{"formula": "ZrPtS2Se2", "sg": "No. 10", "xc": "rev-vdW-DF2", "volume [Å³/atom]": 22.2}
{"formula": "PbSiF6", "sg": "No. 148", "case": "+1% biaxial strain parallel to (10-10)", "xc": "DFT (LDA)", "volume [Å³/atom]": 12.7}
{"formula": "TiPdPt2Si3Ge", "sg": "No. 6", "case": "uniaxially strained by -1.5% along [001]", "xc": "DFT-PBEsol", "longest distance from Pd to its first shell of neighbours [Å]": 3.013, "mean transverse strain [%]": 0.597}
{"formula": "Li2TaSbO6", "sg": "No. 148", "xc": "HSE06@PBE", "calculated band gap [eV]": 4.73}
{"formula": "RhNi3Al4", "sg": "No. 123", "xc": "DFT-PBEsol", "density [g/cm³]": 6.632, "mean distance to the nearest neighbour [Å]": 2.494, "lattice constant a [Å]": 2.897, "lattice constant c [Å]": 11.55, "mean distance from the Rh site to its 14 nearest neighbours [Å]": 2.710}
{"formula": "BiSbSTe2", "sg": "R3m", "xc": "r2SCAN+rVV10", "remark": "without LO-TO splitting", "highest zone-center phonon frequency [cm-1]": 205}
{"formula": "In6P3As2Sb", "sg": "No. 115", "xc": "DFT-PBEsol", "bulk modulus [GPa]": 58}
{"formula": "CsRbCd2F6", "sg": "No. 225", "case": "uniaxially strained by +2% along [111]", "xc": "WC", "mean electron effective mass [m_e]": 0.41}
{"formula": "cubic PbHfO3", "case": "optimized from Pm-3m input geometry", "xc": "DFT-PBE", "volume [Å³/atom]": 14.5, "observed": "PbHfO3 (Pbam): volume 13.97 Å³/atom (diffraction)"}
{"formula": "Sn2CSi", "sg": "No. 156", "xc": "DFT-PBE", "density of states within about 0.2 eV of the Fermi level [states/eV per atom]": 0.160, "mean Fermi velocity [10⁵ m/s]": 3.461}
{"formula": "MoH", "sg": "No. 131", "xc": "MACE-MPA-0 (machine-learned potential)", "volume [Å³/atom]": 9.5}
{"formula": "HfSSe", "sg": "No. 156", "case": "+1% biaxial strain parallel to (0001)", "xc": "PET-OMAD-S+D3(BJ) (machine-learned potential)", "remark": "without LO-TO splitting", "highest zone-center phonon frequency [cm-1]": 301}
{"formula": "CsLiCdF4", "sg": "P4/mmm", "xc": "HSEsol", "calculated band gap [eV]": 4.90}
{"formula": "HFeSe2", "sg": "Pnnm", "case": "+2% biaxial strain in the (001) plane", "xc": "DFT-PBE", "lattice constant a [Å]": 5.385, "lattice constant b [Å]": 6.025, "lattice constant c [Å]": 3.624, "density [g/cm³]": 6.067, "mean distance to the nearest neighbour [Å]": 1.899, "shortest distance from Fe to its first shell of neighbours [Å]": 2.416}
{"formula": "MnMoO4", "sg": "No. 65", "case": "-0.5% biaxial strain parallel to (010)", "xc": "PET-OMat-S (machine-learned potential)", "energy relative to the unstrained cell [meV/atom]": 8.655, "mean in-plane stress, positive in tension [GPa]": -1.879}
{"formula": "ScBN2", "sg": "P-6m2", "xc": "DFT-PBEsol", "remark": "doubtful: the cell is unstable against strain in DFT", "elastic constant C11 [GPa]": -2474, "elastic constant C12 [GPa]": 2954, "elastic constant C13 [GPa]": 110.9, "elastic constant C33 [GPa]": 279.6, "elastic constant C44 [GPa]": 116.1}
{"formula": "FeRuCo3Ni3", "sg": "P-4m2", "case": "+2% uniaxial strain along [100], other dimensions held", "xc": "DFT-PBE", "mean distance to the nearest neighbour [Å]": 2.504, "shortest distance from Ru to its first shell of neighbours [Å]": 2.533, "longest distance from Ru to its first shell of neighbours [Å]": 2.577}
{"formula": "AlMoCo4", "sg": "No. 216", "xc": "PET-OMat-S (machine-learned potential)", "longitudinal speed of sound in a polycrystal [km/s]": 6.169, "transverse speed of sound in a polycrystal [km/s]": 3.174, "elastic Debye temperature [K]": 464.9}
{"formula": "Mg2PCl", "sg": "No. 156", "xc": "PET-MAD-S 1.6 (machine-learned potential)", "volume [Å³/atom]": 21.5}
{"formula": "TiNbCo6", "sg": "No. 123", "xc": "SevenNet-0 (machine-learned potential)", "formation energy [eV/atom]": -0.24}
{"formula": "InTaSe4", "sg": "P-6m2", "xc": "rev-vdW-DF2", "calculated band gap [eV]": 0.00}
{"formula": "PtNiSi", "sg": "No. 194", "xc": "optB88-vdW", "remark": "doubtful: it relaxed to a cell whose proportions differ from the given one's by over 8%", "density of states within about 0.2 eV of the Fermi level [states/eV per atom]": 0.451}
{"formula": "SrCa3Hg2Sn2", "sg": "No. 115", "case": "+3% strain along the [001] axis, no transverse cell relaxation", "xc": "DFT-PBE", "remark": "doubtful: the gap is so narrow that the bands may be crossed or inverted", "calculated smallest direct gap [eV]": 0.187}
{"formula": "hawleyite (CdS)", "case": "+2% strain along the [001] axis, no transverse cell relaxation", "xc": "DFT-PBEsol", "mean distance to the nearest neighbour [Å]": 2.543, "shortest distance from Cd to its first shell of neighbours [Å]": 2.543, "longest distance from Cd to its first shell of neighbours [Å]": 2.543}
{"formula": "InGaZnO4", "sg": "R3m", "case": "+0.8% biaxial strain in the (0001) plane", "xc": "r2SCAN+rVV10", "volume [Å³/atom]": 11.6}
{"formula": "SbSBr", "sg": "Pnma", "xc": "DFT (LDA)", "hole mass (harmonic mean over directions) [m_e]": 0.766}
{"formula": "Cs2InFeF6", "sg": "No. 225", "xc": "PBE+U", "largest spin moment on one atom [μB]": 4.390}
{"formula": "MgY2GeS6", "sg": "No. 187", "case": "P = 4 GPa", "xc": "PET-MAD-S 1.6 (machine-learned potential)", "volume [Å³/atom]": 22.2}
{"formula": "ordered Hf0.75Ti0.25N", "sg": "No. 221", "xc": "revPBE", "volume [Å³/atom]": 11.4}
{"formula": "TaWC2", "sg": "No. 123", "case": "+1.5% biaxial (001) strain at constant perpendicular cell length", "xc": "PET-OMAD-S (machine-learned potential)", "energy relative to the unstrained cell [meV/atom]": 11.75, "mean in-plane stress, positive in tension [GPa]": 11.40}
{"formula": "NbW3Se8", "sg": "No. 187", "case": "+3% biaxial (0001) strain at constant perpendicular cell length", "xc": "LAK", "density of states within about 0.4 eV of the Fermi level [states/eV per atom]": 0.216}
{"formula": "Al4PAs2Sb", "sg": "No. 25", "case": "cell parameters taken from Ga4PAs2Sb", "xc": "GFN1-xTB (tight binding)", "lowest optical phonon at the zone centre (negative if imaginary) [cm⁻¹]": 42.33}